DFT results

Compound & Space group & Case & experimental value & Functional & Remark & Result \\
\hline
orthorhombic Zn2Cd2S2SeTe & Aem2 & - & - & LAK & doubtful: it includes the strain energy of another functional's geometry & formation energy -0.82 eV/atom \\
MgPbSn2Te4 & Imma & Imma order with 62% unlike pairs & - & GAM & - & volume 35.0 Å³/atom \\
Ba4Sn2Sb5 & P2/m & - & - & r2SCAN & - & mean distance from the Sb site to its first shell of neighbours 3.548 Å \\
rhombohedral Ca2NiPdO6 & R3 & - & - & PET-OMat-S (machine-learned potential) & without LO-TO splitting & highest zone-center phonon 623 cm-1 \\
VNbO4 & P21/m & - & - & PET-OMat-S (machine-learned potential) & - & volume 19.1 Å³/atom \\
monoclinic Ca5P8 & C2/m & +2% biaxial strain in the (001) plane & Ca5P8 (C2/m): a = 6.899, b = 11.883 Å (experimental cell quoted from ICSD 74854, on the paper's own axes) & HSE06 & - & lattice constant a 7.053 Å; lattice constant b 12.13 Å; lattice constant c 7.444 Å; density 2.470 g/cm³; mean distance to the nearest neighbour 2.459 Å; shortest distance from P to its first shell of neighbours 2.153 Å \\
trigonal KScSe2 & P3m1 & - & - & r2SCAN & - & volume 28.7 Å³/atom \\
trigonal Cu2FeAlO4 & P-3m1 & +2% biaxial strain in the (10-10) plane & - & PBEsol & - & density of states within about 0.2 eV of the Fermi level 0.375 states/eV per atom; spin polarisation near the Fermi level -99.66 %; largest spin moment on one atom 1.003 μB; mean in-plane stress, positive in tension 7.728 GPa \\
tetragonal TiIrRhGa & I-4m2 & - & - & PBEsol+DMFT & - & largest lasting moment of a d shell in the paramagnet 0.020 μB; largest instantaneous moment of a d shell 1.510 μB; mass enhancement of the quasiparticles 1.085 \\
trigonal Co9AuSn2 & P-3m1 & - & - & LDA & - & magnetic moment 0.96 μB/atom \\
hexagonal RbGeBi & P6_3mc & - & - & r2SCAN & - & volume 36.3 Å³/atom \\
tetragonal Y4AuZn & P4/mmm & +2.4% biaxial strain in the (001) plane, other dimensions held & - & PBEsol & - & density of states within about 0.2 eV of the Fermi level 1.535 states/eV per atom; energy relative to the unstrained cell 11.18 meV/atom; mean in-plane stress, positive in tension 2.824 GPa \\